Within PBEsol, Ba3BrCl5 (space group Amm2) is found to have a static dielectric constant κ of 12.
lithium aluminum selenide (LiAlSe2) (space group #166) was studied in PBEsol (remark: without LO-TO splitting), where its highest phonon wavenumber at q = 0 (without LO–TO splitting) equals 405 cm-1.
Pb2SSe (space group I41/amd) (at 2 GPa) was studied in r2SCAN, where its lowest zone-centre optic mode frequency (negative when imaginary) equals 31.59 cm-1.
Rh2NiZn4 (space group #139) was studied in r2SCAN+rVV10, where its density of states N(E) averaged over approximately EF ± 0.2 eV equals 0.179 states/eV per atom.
rock salt sodium bromide was studied in r2SCAN, where its computed band gap equals 5.0 eV. Experiment gives it a band gap of 7.7 eV (single crystal).
Within PBEsol, Li4Zn4AsP3 (space group Cm) is found to have an average volume per atom of 15 Å3/atom.
Within AM05, TiPtZn (space group #99) (remark: doubtful: it includes the strain energy of another functional's geometry) is found to have an E_f of -0.6 eV per atom.
TiCu5 (space group #65) (keeping the TiPt5 lattice) was studied in HISS, where its density of states N(E) averaged over approximately EF ± 0.2 eV equals 0.342 states/eV per atom.
Ba2CaPbS4 (space group #10) was studied in HSE06 (remark: doubtful), where its hole effective mass mh* harmonically averaged over directions equals 0.562 m0.
Within BEEF-vdW, K3NaN4Cl2 (space group #8) is found to have a computed band gap of 0.0 eV.
Within r2SCAN, C3Ge2Si (space group #44) is found to have a lowest zone-centre optic mode frequency (negative when imaginary) of 187.4 cm-1, an average lattice thermal conductivity at 300 K of 125.4 W/m·K and an isotropic average of the lattice thermal conductivity tensor at 300 K in the absence of isotopic disorder of 159.1 W/m·K.
Within AM05, Na2TlPSe4 (space group #121) is found to have a lowest zone-centre optic mode frequency (negative when imaginary) of -38.43 cm-1.
Within PBEsol, Ba2PBr (space group #166) is found to have a lowest zone-centre optic mode frequency (negative when imaginary) of 67.09 cm-1, an average lattice thermal conductivity at 300 K of 1.945 W/m·K, a κ_lat ⊥ c at 300 K of 2.369 W/m·K, a κL along the c axis at 300 K of 1.098 W/m·K and an isotropic average of the lattice thermal conductivity tensor at 300 K in the absence of isotopic disorder of 1.955 W/m·K.
Ba2Mg3Ag (space group #166) was studied in SevenNet-l3i5 (machine-learned potential), where its GH equals 10.33 GPa, its VRH Young's modulus equals 27.01 GPa, its C11 equals 35.97 GPa, its C12 equals 17.15 GPa, its C13 equals 16.26 GPa and its C33 equals 38.25 GPa.
C15 NbCo2 (+3% isotropic strain within the (001) plane) was studied in r2SCAN, where its density of states N(E) averaged over approximately EF ± 0.2 eV equals 1.567 states/eV per atom, its strain-induced change in total energy equals 27.32 meV/atom and its mean in-plane stress (negative in compression) equals 11.06 GPa.
Within r2SCAN+D3(BJ), ZrTi2Se6 (space group #164) (uniaxially strained by -3.6% along [1-100], zero transverse strain) (remark: without LO-TO splitting) is found to have a highest phonon wavenumber at q = 0 (without LO–TO splitting) of 314 cm-1.
Ba2InGa3 (space group #8) was studied in PET-OMat-S (machine-learned potential), where its bulk elastic modulus equals 33 GPa.
PbSi4C5 (space group #156) was studied in TPSSh, where its computed smallest direct gap equals 1.627 eV.
Within Stillinger-Weber (force field), 2H-zinc sulfide (-0.8% uniaxial deformation along [11-20]) is found to have a strain-induced change in total energy of 0.270 meV/atom and a σ_uniaxial (tensile > 0) of -0.561 GPa.
Within r2SCAN, VNb3CN3 (space group #156) is found to have an electrical resistivity at 300 K of 32 micro-ohm cm.
Within rVV10, 2H-tantalum disulfide (space group #194) (+1.5% uniaxial deformation along [1-100]) is found to have an average volume per atom of 20 Å3/atom. In the lab, unstrained TaS2 (P63/mmc) shows a volume of 19.18 Å³/atom (diffraction).
Ga4PSb3 (space group #156) was studied in r2SCAN (remark: without LO-TO splitting), where its highest phonon wavenumber at q = 0 (without LO–TO splitting) equals 343 cm-1.
Within PBEsol, hexagonal Ni3Sn (-0.8% isotropic strain within the (10-10) plane) is found to have a computed band gap of 0.0 eV. Experiment gives unstrained Ni3Sn (P63/mmc) a band gap of 0 eV (a metal, no gap).
Within r2SCAN, GeSi10C (space group #156) is found to have a cell length a of 3.751 Å, a unit-cell parameter c of 18.45 Å, a mass per unit volume of 2.699 g/cc and a nearest-neighbor distance averaged over all atoms of 2.247 Å.
Within HSE06, La2PtZnSi2 (space group P-6m2) is found to have a computed band gap of 0.0 eV.
Within PBEsol, NiGa2Se4 (space group #121) is found to have a magnetization M of 0.0 μB per atom.
ZrTa2Rh9 (space group #164) (+1% uniaxial deformation along [11-20]) was studied in LDA, where its computed band gap equals 0.0 eV.
Within PBEsol, InBiTe2 (space group C2/m) is found to have an E_f of -0.1 eV per atom.
ZrTiNi2Ge4 (space group #99) (external pressure of 10 GPa) was studied in r2SCAN, where its cell length a equals 3.670 Å, its unit-cell parameter c equals 8.516 Å, its mass per unit volume equals 7.919 g/cc and its nearest-neighbor distance averaged over all atoms equals 2.494 Å.
NbSi3C4 (space group R3m) was studied in LDA, where its computed band gap equals 0.0 eV.
Be2SnSiP4 (space group #82) (+1% isotropic strain within the (001) plane) was studied in MACE-MPA-0 (machine-learned potential), where its strain-induced change in total energy equals 1.340 meV/atom and its mean in-plane stress (negative in compression) equals 1.157 GPa.
Within HISS, InGa5BAs7 (space group R3m) (+1.5% uniaxial strain along [0001]) is found to have a computed smallest direct gap of 0.403 eV, a strain-induced change in total energy of 2.566 meV/atom and a σ_uniaxial (tensile > 0) of 2.501 GPa.